Calculated properties

Formula	Space group	System	Method	Remark	Result	lab value
defect chalcopyrite manganese gallium selenide	-	biaxially strained by -3.6% in the (001) plane	PBEsol+DMFT	-	largest persistent d-electron local moment in the paramagnet 4.790 μB; largest instantaneous d-electron local moment 4.812 μB	-
HfIrAl	F-43m, #216	-	HSE06 hybrid DFT	-	D(E) averaged from about 0.2 eV below to about 0.2 eV above E_F 1.462 states/eV per atom; average v_F 2.629 10⁵ m/s	-
Hg2BeSSe2	P3m1, #156	-	HSE06 hybrid DFT	-	computed E_g 0.45 eV	-
Cu2NiSiO4	P2/m, #10	-0.8% [001] uniaxial strain	HSE06 hybrid DFT	-	maximum site-projected spin moment 1.710 μB; strain energy E_s 0.553 meV atom⁻¹; uniaxial stress (+ tensile, − compressive) -2.179 GPa	-
ScInAl2N4	P2/m, #10	pressure: 2 GPa	r2SCAN meta-GGA	without LO-TO splitting	top zone-centre optical mode 688 1/cm	-
Y2Sc2CSb2	I4/mmm, #139	-	PET-OMAD-S (machine-learned potential)	-	bulk modulus B 76 GPa	-
BeZn4S3Se2	R3m, #160	-	MACE-MPA-0 (machine-learned potential)	-	bulk modulus B 66 GPa	-
MnTe	F-43m	-	DFT-LDA	-	mean atomic volume 29.9 Å³ per atom	MnTe (P63/mmc): volume 25.08 Å³/atom (diffraction)
MgZn3STeSe2	Pmm2, #25	-	DFT (PBEsol)	doubtful	mean electronic dielectric constant ε_∞ 6.866; static refractive index n(0) averaged over directions 2.620	-
SbTe3	P4/mmm, #123	-	DFT-LDA	without LO-TO splitting	top zone-centre optical mode 160 1/cm	-
RbNa4CuO2Se	P4/mmm, #123	-	r2SCAN+D3(BJ)	without LO-TO splitting	top zone-centre optical mode 672 1/cm	-
Rh4Bi4Se3S	R3, #146	-	r2SCAN meta-GGA	-	enthalpy of formation -0.48 eV atom⁻¹	-
Mn10PbSi	C2/m, #12	-	HSE12s	doubtful: it relaxed to a cell whose proportions differ from the given one's by over 8%	mean atomic volume 19.1 Å³ per atom	-
SnSi7	I-42m, #121	biaxially strained by -3% in the (001) plane	HSE06 hybrid DFT	-	computed E_g 0.67 eV	-
YFeAl2	Cmcm, #63	-	PBEsol+SOC	-	D(E) averaged from about 0.2 eV below to about 0.2 eV above E_F 1.053 states/eV per atom; maximum site-projected spin moment 1.631 μB; maximum on-site orbital magnetic moment (absolute value) 0.111 μB	-
ScRhAg2	I4/mmm, #139	-	PET-OMat-S (machine-learned potential)	-	bulk modulus B 116 GPa	-
LaRu2Al2	I4/mmm, #139	keeping the LaRu2Ga2 lattice	HSE06 hybrid DFT	-	computed E_g 0.00 eV	-
CuGaGe	F-43m, #216	-	PET-OMAD-S (machine-learned potential)	without LO-TO splitting	top zone-centre optical mode 184 1/cm	-
HgAlAsSe	R3m, #160	-	SevenNet-0+D3(BJ) (machine-learned potential)	-	frequency of the lowest Γ-point optical mode (negative values denote imaginary frequencies) 44.64 1/cm	-
ZnIn4Sb4S	R3m	-	PET-OMat-S (machine-learned potential)	without LO-TO splitting	top zone-centre optical mode 274 1/cm	-
Mn2Pd3Cu	P4/mmm	-	PBEsol+SOC	-	computed E_g 0.00 eV	-
FeTaSe3	P21/m, #11	-	r2SCAN meta-GGA	not the ground state	computed E_g 0.00 eV	-
Ag2CaSiSSe3	Cm, #8	-	PET-OMat-S (machine-learned potential)	-	enthalpy of formation -0.71 eV atom⁻¹	-
In5B2AsSb6	R3m	-	r2SCAN meta-GGA	-	mean atomic volume 29.3 Å³ per atom	-